Computed values

Pt3Sc2Ca (No. 123) / HSE / calculated band gap: 0.0 eV
CuSiO3 (No. 51), under biaxial strain of -1.6% in the (001) plane / PBE0 (remark: not the ground state) / calculated band gap: 4.5 eV [experiment: unstrained CuSiO3 (dehydrated dioptase, R-3): band gap 3.52 eV (powder, 300 K, UV-VIS reflectance)]
BiCu2YO2Se2 (No. 35), pressurized to 5 GPa / GW (G0W0@r2SCAN) / calculated band gap: 2.0 eV
ordered In0.6Al0.2Ga0.2P0.2As0.8 (No. 5), under biaxial strain of -1.5% in the (100) plane / GGA-PBEsol / calculated band gap: 0.3 eV
BiNa2RbFr3As (No. 156), in the Cs3RbNa2BiAs lattice / HSE / calculated band gap: 0.4 eV
NaAuS2 (C2/m) / HSE / calculated band gap: 0.8 eV
PF3 (No. 40) / HSE06+D3 / calculated band gap: 7.3 eV
MnSr3N3 (No. 176), +1% biaxial strain in (0001), no Poisson relaxation / HSE / calculated band gap: 0.0 eV
BiCaCsBr6 (No. 162) / HSE / calculated band gap: 1.8 eV
NdSCl (No. 129) / HSE06+SOC / calculated band gap: 1.8 eV
C20H18F2N2O4 (No. 2) / HISS / calculated band gap: 2.5 eV
NiMo3W2 (No. 8) / TASK / calculated band gap: 0.0 eV
PdNiCo6 (No. 6), ordered Pm structure with 67% unlike-atom pairs / HSE / calculated band gap: 0.0 eV
NaB6C (No. 38), under biaxial strain of +3% in the (001) plane / HSE / calculated band gap: 2.3 eV
Al2RuTi (No. 216), under biaxial strain of +0.75% in the (111) plane / PBEsol+DMFT / calculated band gap: 0.4 eV
TbNaS2 (No. 166) / PBEsol+SOC (remark: doubtful: the gap is so narrow that the bands may be crossed or inverted) / calculated band gap: 0.0 eV
MnCu2GeS4 (No. 121), +2% biaxial strain in (001), no Poisson relaxation / HSE / calculated band gap: 1.6 eV [experiment: unstrained MnCu2GeS4 (Pmn21): band gap 1.9 eV]
AuMgSb (No. 216), +2% biaxial strain in (001), no Poisson relaxation / r2SCAN+D3(BJ) / calculated band gap: 0.0 eV
Mn2LaBaS5 (No. 123), under biaxial strain of +1.5% in the (001) plane / HSE / calculated band gap: 0.0 eV
Fe4GdBaO7 (No. 82) / r²SCAN / calculated band gap: 0.0 eV
P2OS2 (No. 12) / GW (G0W0@PBEsol) / calculated band gap: 1.9 eV
MgMnRu4Ga2 (P4/mmm), P4/mmm order with 33% unlike pairs / r²SCAN / calculated band gap: 0.0 eV
cubic NiP2 (No. 205) / HSE03 / calculated band gap: 0.0 eV [experiment: NiP2 (C2/c): optical gap 0.73 eV (300 K, direct)]
Pd4MnSc5 (No. 123), ferromagnetic (001) planes stacked antiferromagnetically / HSE / calculated band gap: 0.0 eV
Pd2CrTe4 (C2/m), spins 90° spiral / HSE / calculated band gap: 0.0 eV
CoW6Ta (No. 123) / HSE / calculated band gap: 0.0 eV
ordered AgGaSe1.75Te0.25 (No. 156) / TASK / calculated band gap: 0.0 eV
ordered Hf0.75Zr0.25O2 (No. 111) / r²SCAN / calculated band gap: 5.0 eV
Ni2Fe3Mo5 (No. 8), pressurized to 10 GPa / HSE / calculated band gap: 0.0 eV
BaSi4O9 (C2), on the lattice of PbSi4O9 / SCAN+rVV10 / calculated band gap: 5.4 eV
C6H14O5 (No. 5) / LDA / calculated band gap: 5.5 eV
CO2 (No. 136), pressurized to 3 GPa / HSE06+D3 / calculated band gap: 8.5 eV